First-principles data

| crystal | symmetry | system | experimental value | method | remark | net magnetic moment μ [μ_B/atom] |
|---|---|---|---|---|---|---|
| Rh$_4$VTi$_3$ | I4/mmm | - | - | PBEsol | - | 0.21 |
| AlCuPtMn | - | thin film exposing the (110) face, thickness ~11 Å, Ga replacing the outermost Al atoms | - | HSE06 | - | 1.10 |
| VHf$_3$S$_4$Se$_4$ | Pm | 2D sheet, 2-layer slab | - | rVV10 | - | 0.09 |
| YbMn2Ge2 | I4/mmm | (100) surface, 7.8 Å film | - | HISS | - | 1.56 |
| Mg5VO6 | C2/m | (010) surface, 13.4 Å film | - | LDA+U | doubtful | 0.22 |
| CoPd | - | (10-10) film, about 9 Å thick ({211} on the underlying cubic axes), with Pt for the outermost Pd | - | PBEsol | - | 1.03 |
| WMoVSe6 | Cm | sheet, 2 layers | - | BEEF-vdW | - | 0.10 |
| WHfMn$_2$O$_8$(010) surface | Cmmm | 10.5-Å-thick slab | - | r2SCAN+rVV10 | not the ground state | 0.67 |
| Ni$_5$Pd$_4$Fe$_4$(100) surface | I4/m | 9.4-Å-thick slab | - | PBEsol | - | 1.30 |
| TiMn$_2$S$_4$(010) surface | Cm | 4.8-Å-thick slab | - | HSE06 | - | 0.86 |
| Ni$_3$Rh$_2$ | - | thin film exposing the (001) face, slab thickness ca. 13 Å, Miller indices {110} referred to the underlying cubic lattice | - | PBEsol | doubtful | 0.56 |
| Al$_3$Ni$_2$CoRu$_2$ | R3m | - | - | r2SCAN+rVV10 | - | 0.36 |
| MoSrF$_6$ | I4/m | - | - | r²SCAN | - | 0.25 |
| Co2Se3 | R-3c | (0001) surface, 5.2 Å film | - | PBEsol | - | 0.34 |
| Cu$_2$Ni$_3$Co(11-20) surface | P3m1 | 6.2-Å-thick slab | - | HISS | - | 0.80 |
| Ir2CoNi | I-4m2 | (100) surface, 7.2 Å film | - | PBEsol | - | 0.50 |
| AlNi$_4$(100) surface | Imma | 7.6-Å-thick slab | - | HSE06 | - | 0.52 |
| CoFeTaTi(110) surface | F-43m | 8.4-Å-thick slab | - | LDA | - | 0.00 |
| half-Heusler MnNiSb(110) surface | - | 8.2-Å-thick slab | - | LDA | - | 1.32 |
| BiUTe | P4/nmm | - | saturation moment per atom 0.7333 μB (single crystal, along c, 2 K, VSM magnetisation against field) | HSE06 | - | 0.99 |
| Ni$_3$CoFe(001) surface | Cmcm | 6.9-Å-thick slab | - | r²SCAN | - | 1.43 |
| VOBr$_2$ | Immm | - | - | HSE06+D3(BJ) | - | 0.25 |
| HgGd | - | thin film exposing the (110) face, thickness ~13 Å, Mn replacing the outermost Gd atoms | - | HSE06 | - | 3.25 |
| Mo$_2$Ta$_5$ | - | thin film exposing the (0001) face, film thickness ~13 Å, {111}-oriented with respect to the parent cubic axes, V in place of the outermost Ta | - | HSE06 | - | 0.36 |